Simulation summary

According to r²SCAN+rVV10, the (100) facet of Be2AsBr [I-42d, no. 122] has a surface energy σ of 0.67 J m-2.

At the r2SCAN meta-GGA level, MnNi3 [I4/mmm, no. 139] shows a calculated energy band gap of 0.00 eV. Measurements on MnNi3 (ordered fcc, Pm-3m) find a band gap of 0 eV (metallic, no gap).

According to r2SCAN meta-GGA, Ti2AlSi3 [Amm2] has a formation energy per atom of -0.55 eV atom⁻¹.

According to DFT (PBEsol), CsCuSiTe2S [C2221, no. 20] has a G of 6 GPa and a tensile modulus of 16 GPa.

At the r2SCAN meta-GGA level, Be2Si3CN4 [P21, no. 4] (remark: no self-trapped carrier was found) shows a stabilisation energy of the self-trapped hole relative to the delocalised hole of 0.00 eV.

According to r²SCAN+rVV10, NaAgMgSiO4 [Pc] has a mass density of 4.07 g/cm3, an energy above the lowest-energy combination of other phases of 34 meV/atom and a cohesive energy of the solid of 5.12 eV atom⁻¹.

At the r2SCAN meta-GGA level, SrCaLaBiO6 [Pc, no. 7] shows an average volume per atom of 14.9 Å^3/atom.

At the r2SCAN meta-GGA level, BaLaNd3Au4 [Pmmn, no. 59] shows an average volume per atom of 30.5 Å^3/atom.

At the r2SCAN meta-GGA level, Nb2O5 [C2, no. 5] shows an average volume per atom of 14.0 Å^3/atom. In the lab, Nb2O5 (C2/c) shows a volume of 11.91 Å³/atom (diffraction).

At the r2SCAN meta-GGA level, Ti5Ag4 [I4/mmm, no. 139] shows an incompressibility of 113 GPa.

At the DFT (PBEsol) level, HfZrFe4Si2 [P4/mmm, no. 123] shows an average volume per atom of 12.5 Å^3/atom.

At the r2SCAN meta-GGA level, K2Cu2HfTe4 [P42/mcm, no. 132] shows an average volume per atom of 30.7 Å^3/atom.

At the RPBE level, the (110) surface of D03 Ta3W [Fm-3m] shows a RPBE adsorption energy of O of -2.22 eV.

According to r2SCAN meta-GGA, Ni5RuPt4 [Cmmm, no. 65] has a maximum magnetic moment on an individual atom of 1.77 μ_B, a net magnetization of 0.72 T, an absolute value of the spin polarization at EF of 61 % and an energy by which FM order is favored over the best competing order of 24 meV per magnetic atom.

At the r²SCAN+rVV10 level, MgHgTe2 [Pmc21, no. 26] shows a formation energy per atom of -0.58 eV atom⁻¹.

At the HSE06 with spin-orbit coupling where it matters, at 300 K level, Ga4Al2O9 [C2/m, no. 12] (carriers: electrons) shows a HSE06 electron DOS mass of 0.37 mₑ.